Q: What does hybrid DFT (HSE06) give for cubic silver(I) molybdate (Ag2MoO4) (Fd-3m)?
A: The calculated minimum vertical gap between the valence and conduction bands is 3.59 eV.
As measured, it has an optical gap of 3.38 eV (the highest of five samples, the lowest being 3.30 eV, at an unstated temperature, by diffuse reflectance, on a powder).